{"formula": "Pt2SnSb2Te", "sg": "P21", "xc": "r²SCAN+rVV10", "compression modulus [GPa]": 118}
{"formula": "LiBi2VO6", "sg": "R3", "xc": "r2SCAN meta-GGA", "compression modulus [GPa]": 59}
{"formula": "Ni2MnCl6", "sg": "P-3m1", "xc": "r²SCAN+U+rVV10", "compression modulus [GPa]": 28}
{"formula": "Ti4V2O11", "sg": "P-1", "xc": "r²SCAN+U", "compression modulus [GPa]": 207}
{"formula": "Zn2GeS4", "sg": "I-4", "xc": "r2SCAN meta-GGA", "compression modulus [GPa]": 51}
{"formula": "stibioclaudetite (SbAsO3)", "sg": "P21/c", "xc": "r²SCAN+rVV10", "compression modulus [GPa]": 24}
{"formula": "Ti4Fe3Co", "sg": "Im-3m", "xc": "r2SCAN meta-GGA", "compression modulus [GPa]": 124}
{"formula": "CoGa2", "sg": "Fm-3m", "xc": "r2SCAN meta-GGA", "compression modulus [GPa]": 124}
{"formula": "Ac2Cd3Al5", "sg": "P-4m2", "xc": "r2SCAN meta-GGA", "compression modulus [GPa]": 65}
{"formula": "YBiO2Se", "sg": "Cmcm", "xc": "r2SCAN meta-GGA", "compression modulus [GPa]": 86}
{"formula": "NbO2 (niobium(IV) oxide)", "sg": "C2/m", "observed": "NbO2 (I41/a): bulk modulus = 235 GPa", "xc": "r²SCAN+rVV10", "compression modulus [GPa]": 219}
{"formula": "2H-silver gallate", "observed": "AgGaO2 (3-layer polytype, R-3m): bulk modulus = 169 GPa (powder, synchrotron XRD to 9.7 GPa)", "xc": "r²SCAN+rVV10", "compression modulus [GPa]": 166}